Simulation summary

MnAsO<sub>4</sub> (I4<sub>1</sub>md, #109) by r²SCAN+rVV10 => largest atomic moment 3.32 μB, magnetisation 0.79 T, size of the spin polarisation at Fermi level 84 %, lead of parallel spins over the best other order 23 meV per magnetic atom
NaGaSi<sub>2</sub>O<sub>6</sub> (C2/c, #15) by DFT (PBE) => volume 10.9 Å³ per atom [measured: volume = 10.43 Å³/atom (295 K, diffraction)]
NaLiIn<sub>2</sub>Po<sub>4</sub> (I-4, #82) by r²SCAN+rVV10 => net magnetic moment 0.00 μB per atom
TmYbPt<sub>6</sub>B<sub>2</sub> (thulium ytterbium platinum boride) (P4mm, #99) by DFT (PBE) => shear modulus 49.5 GPa, Young's modulus 136 GPa
Cs3Al7O12 (R3m) by DFT (r2SCAN) => net magnetic moment 0.00 μB per atom
Mn<sub>5</sub>SiC<sub>2</sub> (Cmcm, #63) by DFT (r2SCAN) => volume 10.8 Å³ per atom
Cs2Ni(PO4)(OH) (P21/m) by DFT (r2SCAN) => density 4.24 g/cm³, energy above competing phases 30 meV/atom, cohesive energy 4.54 eV/atom
Rb<sub>2</sub>ZnCo<sub>2</sub>S<sub>4</sub> (rubidium zinc cobalt sulfide) (P4<sub>2</sub>/nnm, #134) by DFT (r2SCAN) => density 3.87 g/cm³, energy above competing phases 46 meV/atom, cohesive energy 3.59 eV/atom
NaFeO<sub>2</sub> (sodium iron oxide) (Fd-3m, #227) by r²SCAN+U => formation energy -1.39 eV per atom [measured: NaFeO2 (orthorhombic, Pna21): formation enthalpy = -698.3 kJ/mol (298 K)]
NbPb<sub>7</sub>S<sub>2</sub> (niobium lead sulfide) (P-6m2, #187), wavelength: 633, thickness: 10 by r²SCAN+rVV10 => least plasma energy over polarisations 3.46 eV, reflectance at 633 nm 67 %, plasmonic quality −ε1/ε2 at 633 nm 0.59, lightness L* 84, redness a* 1, yellowness b* -1
MnS<sub>2</sub> (manganese sulfide) (R-3m, #166) by r²SCAN+rVV10 (remark: the magnetic order is undecided) => largest atomic moment 3.00 μB, magnetisation 0.58 T, lead of parallel spins over the best other order 0.3 meV per magnetic atom [measured: MnS2 (Pa-3): ordered moment = 5 μB (for Mn, 4.2 K)]
LiBiSe<sub>2</sub> (lithium bismuth selenide) (R-3m, #166) by r²SCAN+D4 => volume 23.9 Å³ per atom
Rb2PaF6 (P-31m) by DFT (r2SCAN) => volume 22.2 Å³ per atom
intermetallic Ir<sub>2</sub>MnAl (Pm-3m, #221) by DFT (r2SCAN) => largest atomic moment 3.90 μB, magnetisation 0.00 T, size of the spin polarisation at Fermi level 0.0 %, lead of parallel spins over the best other order -59 meV per magnetic atom
Th3Ir2CuGa3 (P-62m) by DFT (r2SCAN) => bulk modulus 127 GPa
rock-salt LaP by DFT (r2SCAN) => volume 28.0 Å³ per atom [measured: volume = 27.34 Å³/atom (diffraction)]
YMnO4 (I41/amd) by DFT (PBE) => largest atomic moment 1.34 μB, magnetisation 0.00 T, lead of parallel spins over the best other order -16 meV per magnetic atom
Sc<sub>3</sub>Cr<sub>2</sub>O<sub>3</sub>Cl<sub>9</sub> (P-3, #147) by r²SCAN+rVV10 => bulk modulus 33 GPa
Ag2PdBr6 (C2) by hybrid DFT (HSE06) => calculated least direct gap 0.82 eV
stishovite (SiO2) (P42/mnm) by DFT (r2SCAN) => calculated band gap 6.51 eV [measured: optical gap = 8.75 eV (single crystal, 290 K, optical absorption threshold)]
intermetallic ScMoRe (Imma, #74) by DFT (r2SCAN) => volume 17.6 Å³ per atom
Hf<sub>3</sub>Ni<sub>2</sub>Os<sub>3</sub>B<sub>2</sub> (hafnium nickel osmium boride) (P2/m, #10) by DFT (r2SCAN) => density 15.35 g/cm³, energy above competing phases 21 meV/atom, cohesive energy 7.16 eV/atom, states at Fermi level 0.25 per eV per atom
Si<sub>2</sub>P<sub>2</sub>Se (Imm2, #44) by r²SCANh => net magnetic moment 0.00 μB per atom
Ba2La2Cu4O9 (P4mm) by DFT (r2SCAN) => density 6.59 g/cm³, energy above competing phases 41 meV/atom, cohesive energy 5.24 eV/atom, states at Fermi level 0.12 per eV per atom
NaNbN2 (R-3m) by r²SCAN+rVV10 => calculated band gap 1.30 eV
Li<sub>3</sub>CoH<sub>6</sub> (lithium cobalt hydride) (Fm-3m, #225), spin polarization neglected by DFT (r2SCAN) => density 1.99 g/cm³, cohesive energy 2.70 eV/atom
Ag<sub>4</sub>V<sub>2</sub>O<sub>7</sub> (silver vanadium oxide) (R-3, #148) by a learned potential, which relaxed it where DFT didn't => volume, as a learned potential alone relaxes it 19.47 Å³ per atom, formation energy, as a learned potential alone relaxes it -1.165 eV per atom, energy above rivals, as a learned potential alone relaxes it 207 meV per atom
BaCS<sub>3</sub> (Pnma, #62) by DFT (PBE) => formation energy -0.75 eV per atom
TcN<sub>4</sub>Cl<sub>2</sub> (C2/m, #12) by r²SCAN+rVV10 => largest atomic moment 0.49 μB, magnetisation 0.00 T, size of the spin polarisation at Fermi level 0.0 %, lead of parallel spins over the best other order -4 meV per magnetic atom
Cs<sub>3</sub>AlO<sub>3</sub> (cesium aluminum oxide) (C2/m, #12) by DFT (r2SCAN) => net magnetic moment 0.00 μB per atom
W<sub>4</sub>ReSi<sub>3</sub> (tungsten rhenium silicide) (I4/mcm, #140) by DFT (r2SCAN) => volume 14.1 Å³ per atom
CaSiN<sub>2</sub> (I-42d, #122), gap: HSE06, wavelength: 589, thickness: 500 by DFT (r2SCAN) => calculated Kane energy of the transition across the least direct gap 0.03 eV